NbMo3C2N2 in P3m1, No. 156; PBEsol; density of states within about 0.4 eV of the Fermi level: 0.288 states/eV per atom
ordered W0.5Mo0.5S2 in P-6m2, No. 187; PBE+D3(BJ); volume: 17.3 Å³/atom
Nb3C2N in P6322; PET-OMAD-S (machine-learned potential); volume: 10.8 Å³/atom
TiNb2Al8 in C2/m; PET-OMat-S (machine-learned potential); energy of formation: -0.35 eV/atom
La3Sn4 in P21/m, No. 11, Ga_{Sn} (next to 7 La and 2 Sn), 1 of 16 replaced; LDA; density of states within about 0.4 eV of the Fermi level: 0.543 states/eV per atom
BeZnO2 in I-42d, (110) surface, 9.1 Å film; RPBE+D3; electron affinity: 3.45 eV
HfZrC2 in R-3m; PET-OMAD-S (machine-learned potential); energy of formation: -0.97 eV/atom
Sr2TiSnO6 in Fm-3m, No. 225; PBEsol (remark: doubtful); hole mass (harmonic mean over directions): 1.091 m_e
hawleyite (CdS), (110) surface plane, d_slab = 10.5 Å; PBEsol; electron affinity: 4.53 eV; vs measured: CdS (P63mc): electron affinity = 4.8 eV (single crystal, photoemission)
In4Se3S in Pm; r2SCAN+D3(BJ); mean spacing of the layers: 8.376 Å
ordered Bi2Te0.5S2.5, sheet; PBE0@PBE; electron affinity: 4.83 eV
ordered EuS0.5Te0.5 in P4/mmm, No. 123; PBE; density of states within about 0.2 eV of the Fermi level: 0.671 states/eV per atom; mean Fermi velocity: 1.291 10⁵ m/s; spin polarisation near the Fermi level: 84.44 %; largest spin moment on one atom: 6.603 μB
Ge3Sb2Se3Te3 in Cm; r²SCAN; volume: 29.1 Å³/atom
NiCu2 in Immm, No. 71; PBE (remark: doubtful); density of states within about 0.2 eV of the Fermi level: 0.552 states/eV per atom
(110)-oriented NiSi2 surface in Fm-3m, No. 225, d_slab = 7.7 Å; PBE; surface energy: 1.07 J/m2
ordered Sn0.125Si0.875C in Pm, No. 6, V_{Si}^0 (site 4 of 7), 32 atoms per supercell; PBEsol; mean outward shift of the defect site's first shell of neighbours: 0.167 Å; largest shift of a host atom: 0.296 Å